{"compound": "Lu₄PbBaO₈", "space_group": "Amm2", "system": "-1.5% (001) biaxial strain", "method": "DD-PBE0+SOC", "calculated smallest direct gap [eV]": 4.489}
{"compound": "NaF₂H", "space_group": "P6₃/mmc", "method": "HISS", "calculated smallest direct gap [eV]": 10.36}
{"compound": "BP", "space_group": "P-6m2", "system": "-1% uniaxial strain along [1-100]", "lab value": "BP (F-43m): smallest direct gap 4.25 eV (film, photo- and electroreflectance)", "method": "LMBJ", "calculated smallest direct gap [eV]": 1.152}
{"compound": "cubic CeO₂", "lab value": "smallest direct gap 3.37 eV (fluorite, powder, diffuse reflectance)", "method": "r2SCANh", "calculated smallest direct gap [eV]": 3.209}
{"compound": "InO", "space_group": "I4/mmm", "system": "-1% (001) biaxial strain", "method": "hybrid DFT (HSE06)", "calculated smallest direct gap [eV]": 1.791}
{"compound": "BiCu₂CsCl₆", "space_group": "R3̄", "system": "under uniaxial strain of -2% in the [0001] direction", "method": "hybrid DFT (HSE06)", "calculated smallest direct gap [eV]": 3.525}
{"compound": "AlCuBe₂Te₄", "space_group": "I4̄2m", "system": "at p = 3 GPa", "method": "hybrid DFT (HSE06)", "calculated smallest direct gap [eV]": 2.383}
{"compound": "zinc-blende CdSe", "space_group": "F-43m", "system": "+2% uniaxial strain along [110], other dimensions held", "lab value": "unstrained CdSe (sphalerite, F-43m): band gap 1.7 eV (300 K, direct)", "method": "hybrid DFT (HSE06)", "calculated smallest direct gap [eV]": 1.422}
{"compound": "ZrTi₂S₅Se", "space_group": "P3m1", "method": "r2SCAN+rVV10", "remark": "doubtful: the gap is so narrow that the bands may be crossed or inverted", "calculated smallest direct gap [eV]": 0.204}
{"compound": "AlLuMgO₄", "space_group": "Imma", "system": "under uniaxial strain of +2% in the [010] direction", "method": "DFT (LDA)", "calculated smallest direct gap [eV]": 3.010}
{"compound": "Sn₂Lu₂O₇", "space_group": "Fd3̄m", "method": "HLE17", "calculated smallest direct gap [eV]": 3.643}
{"compound": "SrGeTa2O8", "space_group": "C2/m", "method": "DSH", "calculated smallest direct gap [eV]": 7.960}
{"compound": "In₄PAs₂Sb", "space_group": "P4̄m2", "method": "M11", "calculated smallest direct gap [eV]": 4.294}
{"compound": "HfCdF₆", "space_group": "Fm3̄m", "method": "DFT-PBEsol", "calculated smallest direct gap [eV]": 6.088}
{"compound": "PbGaIO₆", "space_group": "P312", "system": "+0.5% (0001) biaxial strain", "method": "hybrid DFT (HSE06)", "calculated smallest direct gap [eV]": 3.389}
{"compound": "LaYCN2O2", "space_group": "P3m1", "system": "at 20 GPa", "method": "hybrid DFT (HSE06)", "calculated smallest direct gap [eV]": 5.390}